Simulation summary

Formula & Symmetry & System & Functional & Result & measured \\
\hline
hexagonal In$_{3}$AuAl$_{3}$Ge$_{2}$ & P$\bar{6}$2m, no. 189 & under biaxial strain of +2.4% in the (10$\bar{1}$0) plane, other dimensions fixed & rev-vdW-DF2 & density of states within about 0.2 eV of the Fermi level 0.418 states/eV per atom & - \\
rock salt indium monophosphide & - & [110] axis strained uniaxially by +1.6% & DFT (PBEsol) & volume 20.4 Å³ per atom & unstrained InP (F-43m): volume 25.27 Å³/atom (diffraction) \\